Simulation summary

Q: What does optB86b-vdW give for La2PtPdP2 (space group P-6m2)?
A: The cell volume per atom is 21 Å³/atom.

Task: estimate the GGA-PBEsol result for CaAlGa2 (space group Cmcm, #63).
Answer: cell volume per atom 20 Å³/atom

Task: estimate the GGA-PBEsol result for TaRhCo (space group P6_3/mmc, #194) (ε_biax = +1.5% in the (0001) plane).
Answer: cell volume per atom 14 Å³/atom

Q: What does GAM give for Cu6InSn (space group P-6m2, #187)?
A: The cell volume per atom is 15 Å³/atom.

Q: What does rSCAN give for L12 PdCu3 (space group Pm-3m)?
A: The cell volume per atom is 12 Å³/atom.
When PdCu3 (Pm-3m) is measured, the volume is 12.56 Å³/atom (diffraction).

Task: estimate the HSE result for LuTaSe4 (space group P2/c, #13).
Answer: cell volume per atom 24 Å³/atom

Q: What does LDA give for NiB (space group Cmcm, #63)?
A: The cell volume per atom is 8 Å³/atom.
As measured, NiB (Cmcm) has a volume of 8.02 Å³/atom (diffraction).

Task: estimate the r²SCAN result for Sr2Ta2O7 (space group Cmcm) (at 5 GPa).
Answer: cell volume per atom 14 Å³/atom
Experiment gives Sr2Ta2O7 (Cmc21) at ambient pressure a volume of 13.84 Å³/atom (diffraction).

Q: What does rMS-RPBEl give for Zr4AuAg (space group P4/mmm, #123)?
A: The cell volume per atom is 21 Å³/atom.

Task: estimate the MS1 result for CaHf2Ir2 (space group Fmmm, #69).
Answer: cell volume per atom 22 Å³/atom

Q: What does r²SCAN give for LaRh2NiB (space group P4/mmm)?
A: The cell volume per atom is 15 Å³/atom.

Q: What does GGA-PBEsol give for CsScS2 (space group P6_3/mmc, #194) (P = 6 GPa)?
A: The cell volume per atom is 23 Å³/atom.